Computed values

Compound; Symmetry; System; Functional; Remark; Result; experimental value
PbCd4S5; Imm2; -; hybrid DFT (HSE06); -; "D_calc 4.969 g cm⁻³; mean distance to the closest neighbouring atom 2.576 Å; a 4.204 Å; lattice constant b 21.73 Å; unit cell dimension c 5.978 Å; average distance from the S site to its 4 nearest neighbors 2.614 Å"; -
trigonal NiCu4In3; #156; -; DFT (PBEsol); -; "D_calc 8.518 g cm⁻³; mean distance to the closest neighbouring atom 2.555 Å; a 2.976 Å; average distance from the Ni site to its 6 nearest neighbors 2.422 Å"; -
tetragonal HfPd5Al4; #123; -; DFT (r2SCAN); -; "D_calc 9.116 g cm⁻³; mean distance to the closest neighbouring atom 2.655 Å; a 3.053 Å; average distance from the Hf site to its 14 nearest neighbors 3.027 Å"; -
RbNaLiNiO2; I-4m2; -; DFT (PBEsol); -; "D_calc 3.753 g cm⁻³; mean distance to the closest neighbouring atom 2.128 Å; a 4.408 Å; unit cell dimension c 9.385 Å; average distance from the Rb site to its 22 nearest neighbors 3.305 Å"; -
rhombohedral Ti2Co3Rh3; #166; -; DFT (r2SCAN); -; "D_calc 9.500 g cm⁻³; mean distance to the closest neighbouring atom 2.607 Å; a 5.262 Å; unit cell dimension c 12.71 Å; average distance from the Co site to its 12 nearest neighbors 2.619 Å"; -
tetragonal CdPt4PdSb; #123; -; DFT (r2SCAN); -; "D_calc 15.26 g cm⁻³; mean distance to the closest neighbouring atom 2.713 Å; a 3.982 Å; unit cell dimension c 7.695 Å; average distance from the Cd site to its 12 nearest neighbors 2.851 Å"; -
rhombohedral Pd4ZnO8; #166; -; DFT (r2SCAN); -; "D_calc 6.344 g cm⁻³; mean distance to the closest neighbouring atom 2.042 Å; a 6.158 Å; unit cell dimension c 14.80 Å; average distance from the Pd site to its 6 nearest neighbors 2.070 Å"; -
hexagonal NaInPH; #186; -; hybrid DFT (HSE06); -; "D_calc 3.481 g cm⁻³; mean distance to the closest neighbouring atom 2.179 Å; a 4.095 Å; average distance from the P site to its 3 nearest neighbors 2.542 Å"; -
rhombohedral Lu2TeS; #160; -; DFT (r2SCAN); -; "D_calc 9.198 g cm⁻³; mean distance to the closest neighbouring atom 2.755 Å; a 3.913 Å; unit cell dimension c 20.81 Å; smallest separation between any lutetium atom and another atom 2.640 Å"; -
orthorhombic Pb2CdSnSe4; #65; -; DFT (r2SCAN); -; "D_calc 7.272 g cm⁻³; mean distance to the closest neighbouring atom 2.979 Å; a 8.521 Å; lattice constant b 12.05 Å; unit cell dimension c 4.275 Å; average distance from the Se site to its 6 nearest neighbors 3.017 Å"; -
tetragonal CrCoPd6; #123; -; DFT (PBEsol); not the ground state; "D_calc 11.13 g cm⁻³; mean distance to the closest neighbouring atom 2.692 Å; a 5.399 Å; unit cell dimension c 3.835 Å; average distance from the Co site to its 12 nearest neighbors 2.699 Å"; -
C2H6Cl2SO; P21; -; HSE06+D3; -; "D_calc 1.533 g cm⁻³; mean distance to the closest neighbouring atom 1.317 Å; a 5.709 Å; lattice constant b 7.300 Å; unit cell dimension c 7.902 Å; interaxial angle β in the conventional cell 101.3 deg"; -
triclinic Sr2LaRuO6; #2; -; DFT (r2SCAN); -; "D_calc 5.748 g cm⁻³; mean distance to the closest neighbouring atom 2.119 Å; a 5.808 Å; lattice constant b 5.880 Å; unit cell dimension c 5.994 Å; average distance from the Sr site to its 12 nearest neighbors 2.997 Å"; -
trigonal AgCuBr6; #149; -; DFT (r2SCAN); -; "D_calc 5.286 g cm⁻³; mean distance to the closest neighbouring atom 2.523 Å; a 6.246 Å; unit cell dimension c 6.051 Å; average distance from the Br site to its 2 nearest neighbors 2.590 Å"; -
cubic RhCu7; #225; -1% biaxial strain parallel to (001); DFT (r2SCAN); -; "D_calc 9.672 g cm⁻³; mean distance to the closest neighbouring atom 2.532 Å; minimum distance from Rh to its nearest neighbors 2.532 Å; longest Rh–X distance (X = first-shell neighbor) 2.563 Å; strain perpendicular to the (001) plane 1.441 %"; -
tetragonal GdRu2GeSi; #107; -; DFT (PBEsol); -; "D_calc 9.031 g cm⁻³; mean distance to the closest neighbouring atom 2.527 Å; a 4.175 Å; unit cell dimension c 9.709 Å; average distance from the Gd site to its 18 nearest neighbors 3.249 Å"; -
MnZn; P4/mmm; -; DFT (PBEsol); -; "D_calc 7.832 g cm⁻³; mean distance to the closest neighbouring atom 2.593 Å; a 2.690 Å; unit cell dimension c 3.526 Å; average distance from the Mn site to its 12 nearest neighbors 2.625 Å"; -
Rh2GaAs; Pmc21; -; DFT (r2SCAN); -; "D_calc 9.511 g cm⁻³; mean distance to the closest neighbouring atom 2.452 Å; a 3.413 Å; lattice constant b 6.323 Å; unit cell dimension c 5.670 Å; average distance from the Ga site to its 6 nearest neighbors 2.516 Å"; -
tetragonal TaCo4Si5; #123; -; DFT (r2SCAN); -; "D_calc 8.184 g cm⁻³; mean distance to the closest neighbouring atom 2.406 Å; a 2.822 Å; unit cell dimension c 14.20 Å; average distance from the Si site to its first coordination shell 2.382 Å"; -
monoclinic ZrW2VC4; #12; -; DFT (r2SCAN); -; D_calc 10.81 g cm⁻³; -
monoclinic Cu2HgO3; #12; -; DFT (r2SCAN); -; "D_calc 8.758 g cm⁻³; mean distance to the closest neighbouring atom 2.045 Å; a 17.03 Å; lattice constant b 2.865 Å; unit cell dimension c 5.848 Å; interaxial angle β in the conventional cell 92.89 deg"; -
monoclinic Ba2MnB2O6; #12; AFM, alternating (001) planes; DFT (r2SCAN); -; "D_calc 5.216 g cm⁻³; mean distance to the closest neighbouring atom 1.705 Å"; -
tetragonal HfZr2NbO8; #139; -; DFT (r2SCAN); -; "D_calc 7.501 g cm⁻³; mean distance to the closest neighbouring atom 2.178 Å; a 5.051 Å; unit cell dimension c 10.10 Å; average distance from the Nb site to its 8 nearest neighbors 2.174 Å"; -
monoclinic BaMgAg2Al; #5; -; DFT (r2SCAN); -; "D_calc 5.347 g cm⁻³; mean distance to the closest neighbouring atom 2.856 Å; a 6.536 Å; lattice constant b 19.13 Å; unit cell dimension c 6.839 Å; interaxial angle β in the conventional cell 118.2 deg"; -
tetragonal Cu2GeSb2; #122; -; DFT (r2SCAN); -; "D_calc 6.351 g cm⁻³; mean distance to the closest neighbouring atom 2.581 Å; a 7.190 Å; unit cell dimension c 8.968 Å; average distance from the Sb site to its 5 nearest neighbors 2.600 Å"; -
hexagonal magnesium selenide; #194; -; rev-vdW-DF2; -; "D_calc 3.469 g cm⁻³; mean distance to the closest neighbouring atom 2.602 Å; a 4.507 Å; unit cell dimension c 5.619 Å; average distance from the Mg site to its 4 nearest neighbors 2.654 Å"; MgSe (phase not stated): density 4.21 g/cm³
triclinic Co2PdSe4; #1; ordered, space group Cm; DFT (r2SCAN); -; "D_calc 7.402 g cm⁻³; mean distance to the closest neighbouring atom 2.378 Å"; -
monoclinic MgCdCl2; #12; -; rVV10; -; "D_calc 3.275 g cm⁻³; mean distance to the closest neighbouring atom 2.782 Å; a 6.244 Å; lattice constant b 3.605 Å; unit cell dimension c 9.578 Å; interaxial angle β in the conventional cell 102.4 deg"; -
Hg3ZnS2Te2; P3m1; -; DFT (PBEsol); -; "D_calc 7.247 g cm⁻³; mean distance to the closest neighbouring atom 2.535 Å; a 4.298 Å; average distance from the Hg site to its 4 nearest neighbors 2.671 Å"; -
hexagonal krypton; #194; -; HSE06+D3; -; "D_calc 2.503 g cm⁻³; mean distance to the closest neighbouring atom 4.283 Å; a 4.283 Å; unit cell dimension c 7.000 Å; smallest separation between any krypton atom and another atom 4.283 Å"; "Kr (P63/mmc): a = 4 Å (film, 26 K); Kr (fcc, Fm-3m): density 3000 kg/m³"
wilkmanite (trinickel tetraselenide); -; -; DFT (r2SCAN); -; "D_calc 7.021 g cm⁻³; mean distance to the closest neighbouring atom 2.412 Å; a 12.07 Å; lattice constant b 3.626 Å; unit cell dimension c 6.147 Å; interaxial angle β in the conventional cell 120.1 deg"; density 6.96 g/cm³ (wilkmanite, X-ray density), a = 12.15 Å (powder, diffraction, on the paper's own axes)
rhombohedral HfNb2WC4; #160; -; DFT (r2SCAN); -; "D_calc 10.98 g cm⁻³; mean distance to the closest neighbouring atom 2.227 Å; a 3.171 Å; unit cell dimension c 31.06 Å; average distance from the Hf site to its 6 nearest neighbors 2.283 Å"; -